Calculated properties

crystal, space group, system, method, remark, result, experimental value
A15 Nb3Os, Pm-3n, -, DFT-r2SCAN, -, unit-cell parameter a 5.147 Å, a = 5.14 Å (experimental value quoted from earlier compilations)
"sphalerite-type AlN with Zn and Ta occupying 33.3% and 16.7% of the cation sublattice, respectively", -, "fully relaxed, single Al24Zn16Ta8N48 SQS", r2SCAN+rVV10, not checked against measurements, a lattice parameter 4.513 Å, -